compound	space group	system	method	remark	result	measured
GeSi₇Ti₄	C2, No. 5	under uniaxial strain of +3% in the [001] direction	DFT (r2SCAN)	-	E_strained − E_unstrained 10.20 meV per atom; stress along the uniaxial loading direction (positive for tension) 7.815 GPa	-
GaMgO₄Sc	R3m, No. 160	-	SevenNet-l3i5 (machine-learned potential)	-	volume 12 Å³ per atom	-
α-caesium lead triiodide	Pm-3m, No. 221	-	PBE+D3	-	ΔH_f -1.4 eV/atom	CsPbI3 (Pnma): formation enthalpy -538.9 kJ/mol (solution calorimetry in DMSO)
NbS₄Se₄W₃	Pm, No. 6	-	GFN1-xTB (tight binding)	-	volume 18 Å³ per atom	-
Al₃As₄Ga	P-43m, No. 215	-	PW91	-	theoretical band gap 1.1 eV	Ga0.25Al0.75As (alloy, F-43m): band gap 2.0 eV (300 K, indirect, Schottky barrier photoresponse)
Mg₄Pd	Ccce, No. 68	-	r2SCAN+rVV10	-	volume 22 Å³ per atom	-
GeN₄SnZn₂	Pc, No. 7	-	PET-OMat-S+D3(BJ) (machine-learned potential)	-	bulk modulus B_0 154 GPa	-
GeSi	Imm2, No. 44	-	DFT-PBE	-	bulk modulus B_0 75 GPa	-
dhcp aluminium	-	+1% biaxial strain parallel to (0001)	DFT-PBEsol	-	frequency of the lowest Γ-point optical mode (negative values denote imaginary frequencies) 85.23 1/cm	-
Mg3SSe2	P3m1	-0.5% uniaxial strain along [11-20]	DFT-PBE	without LO-TO splitting	top zone-centre optical mode 350 1/cm	-
Ti7C2N5	C2/m	C2/m order with 43% unlike pairs	DFT-PBE	-	DOS near E_F (about ±0.4 eV) 0.350 states/eV per atom; total energy minus that of the C2/m configuration in which 52% of pairs are unlike 3.253 meV per atom	-
WO3	P21/c	-	DFT-PBEsol	-	theoretical minimum vertical band gap 1.488 eV	WO3 (monoclinic, P21/c): band gap 2.8 eV
BaSnS2	P21/c	+1% uniaxial strain along [010]	r2SCAN+rVV10	-	theoretical band gap 1.9 eV	unstrained BaSnS2 (monoclinic, P21/c): band gap 2.4 eV
NbNiS₄	P-6m2, No. 187	+2.4% biaxial strain parallel to (0001)	vdW-DF-cx	-	theoretical band gap 0.0 eV	-
chromium diantimonide	Fdd2, No. 43	ε_biax = +3% in the (010) plane, all other strains zero	DFT-PBE	-	DOS near E_F (about ±0.4 eV) 0.344 states/eV per atom; largest local magnetic moment (spin contribution) 2.795 μ_B; ⟨σ_∥⟩ (tension positive) 4.340 GPa	unstrained CrSb2 (marcasite/loellingite type, Pnnm): ordered moment 1.94 μB (for Cr, 4 K, neutron diffraction)
LaP₂Pd₂	I4/mmm, No. 139	+2.4% biaxial strain parallel to (001)	DFT (r2SCAN)	-	DOS near E_F (about ±0.2 eV) 0.303 states/eV per atom; E_strained − E_unstrained 9.963 meV per atom; ⟨σ_∥⟩ (tension positive) 3.695 GPa	-